Calculated properties

When Y3PbC (Pm-3m) is calculated with DFT (PBEsol), the near-Fermi-level density of states (DOS, window half-width ≈ 0.2 eV) is 0.465 states/eV per atom.
When WHfSe4 (P3m1) is calculated with r2SCAN+rVV10, the near-Fermi-level density of states (DOS, window half-width ≈ 0.2 eV) is 0.275 states/eV per atom.
We ran DFT (LDA) on rock-salt YS and found that its near-Fermi-level density of states (DOS, window half-width ≈ 0.2 eV) is 0.415 states/eV per atom, its average band velocity magnitude at EF is 9.549 10⁵ m/s, its G_Hill is 52.07 GPa, its E_VRH is 135.6 GPa, its elastic stiffness coefficient c11 is 286.4 GPa and its elastic stiffness coefficient c12 is 27.84 GPa. When it is measured, the shear modulus is 48.88 GPa (NaCl type, polycrystal), the Young's modulus is 125.5 GPa (single crystal, isotropic average of ultrasonic single-crystal elastic constants), the C11 is 250 GPa and the C12 is 20 GPa.
We ran BLYP on CoNiB2 (Amm2) (+3% biaxial strain in the (001) plane, other dimensions held) and found that its near-Fermi-level density of states (DOS, window half-width ≈ 0.2 eV) is 0.551 states/eV per atom and its average band velocity magnitude at EF is 3.135 10⁵ m/s.
We ran DFT (LDA) on SrRuO3 (I4/mcm) (+3% uniaxial strain along [110]) and found that its near-Fermi-level density of states (DOS, window half-width ≈ 0.2 eV) is 0.749 states/eV per atom, its spin polarisation near the Fermi level is -13.85 % and its maximum site-projected spin moment is 0.854 μB. In the lab, SrRuO3 (Pnma) shows an ordered moment of 1.4 μB (for Ru, at a low temperature, by neutron diffraction, on a powder).
We ran rSCAN on YNbCoAu (Amm2) (at 6 GPa) and found that its near-Fermi-level density of states (DOS, window half-width ≈ 0.2 eV) is 0.466 states/eV per atom and its average band velocity magnitude at EF is 3.781 10⁵ m/s.
When 9R Li (+2% uniaxial strain along [0001], other dimensions held) is calculated with DFT (PBEsol), the near-Fermi-level density of states (DOS, window half-width ≈ 0.2 eV) is 0.495 states/eV per atom and the average band velocity magnitude at EF is 7.754 10⁵ m/s.
We ran PW91 on Ni2Ge (P63/mmc) and found that its near-Fermi-level density of states (DOS, window half-width ≈ 0.2 eV) is 0.645 states/eV per atom.
We ran rev-vdW-DF2 on rock-salt NbC (Fm-3m) and found that its near-Fermi-level density of states (DOS, window half-width ≈ 0.2 eV) is 0.370 states/eV per atom and its average band velocity magnitude at EF is 8.017 10⁵ m/s.
We ran DFT (LDA) on CSi5 (P3m1) and found that its near-Fermi-level density of states (DOS, window half-width ≈ 0.2 eV) is 0.131 states/eV per atom.
We ran WC on ThRu2 (Fd-3m) (+2% biaxial strain in the (001) plane, other dimensions held) and found that its near-Fermi-level density of states (DOS, window half-width ≈ 0.2 eV) is 1.271 states/eV per atom.
When PbGeH8 (Amm2) is calculated with DFT (r2SCAN), the near-Fermi-level density of states (DOS, window half-width ≈ 0.2 eV) is 0.174 states/eV per atom.
We ran DFT (r2SCAN) on NiCd2Al (Pm) and found that its near-Fermi-level density of states (DOS, window half-width ≈ 0.2 eV) is 0.396 states/eV per atom.
We ran SCAN on ThPt2Si2 (P4/nmm) (-3% biaxial strain in the (001) plane) and found that its near-Fermi-level density of states (DOS, window half-width ≈ 0.2 eV) is 0.341 states/eV per atom.
When PtPdTe2S2 (Pm) is calculated with r2SCAN+rVV10, the near-Fermi-level density of states (DOS, window half-width ≈ 0.2 eV) is 0.141 states/eV per atom.
When Li6CTe (P-6m2) is calculated with DFT (PBE), the near-Fermi-level density of states (DOS, window half-width ≈ 0.2 eV) is 0.105 states/eV per atom.
We ran revPBE on β-MoB (Cmcm) (at 2.5 GPa) and found that its near-Fermi-level density of states (DOS, window half-width ≈ 0.2 eV) is 0.445 states/eV per atom and its average band velocity magnitude at EF is 5.783 10⁵ m/s.
We ran DFT (r2SCAN) on WP2 (C2/m) (at 1.5 GPa) and found that its near-Fermi-level density of states (DOS, window half-width ≈ 0.2 eV) is 0.262 states/eV per atom.
When CdSnTeSe (P-6m2) is calculated with rev-vdW-DF2 (remark: doubtful), the near-Fermi-level density of states (DOS, window half-width ≈ 0.2 eV) is 0.087 states/eV per atom.
We ran DFT (PBE) on Li2Ca4ZnCd (R-3m) and found that its near-Fermi-level density of states (DOS, window half-width ≈ 0.2 eV) is 0.905 states/eV per atom, its G_Hill is 15.51 GPa, its E_VRH is 39.18 GPa, its elastic stiffness coefficient c11 is 51.75 GPa, its elastic stiffness coefficient c12 is 17.96 GPa and its elastic stiffness coefficient c13 is 13.72 GPa.
We ran DFT (PBEsol) on Ti4VCN4 (Immm) (-1.5% biaxial strain in the (001) plane, other dimensions held) and found that its near-Fermi-level density of states (DOS, window half-width ≈ 0.2 eV) is 0.423 states/eV per atom, its ΔE vs. the undeformed cell is 10.15 meV per atom and its ⟨σ∥⟩ (tension positive) is -12.00 GPa.
When Ga4C (P-43m) (at 6 GPa) is calculated with DFT (r2SCAN), the near-Fermi-level density of states (DOS, window half-width ≈ 0.2 eV) is 0.294 states/eV per atom.
When SnCd3Se2Te2 (P4mm) (+1% biaxial strain in the (001) plane) is calculated with DFT (LDA), the near-Fermi-level density of states (DOS, window half-width ≈ 0.2 eV) is 0.250 states/eV per atom, the ΔE vs. the undeformed cell is 1.793 meV per atom and the ⟨σ∥⟩ (tension positive) is 1.276 GPa.
When Pt is calculated with DFT (r2SCAN), the near-Fermi-level density of states (DOS, window half-width ≈ 0.2 eV) is 1.754 states/eV per atom, the average band velocity magnitude at EF is 4.269 10⁵ m/s and the temperature of fusion (T_fus) is 1533 K. As measured, it has a melting point of 2043 K (Pirani technique).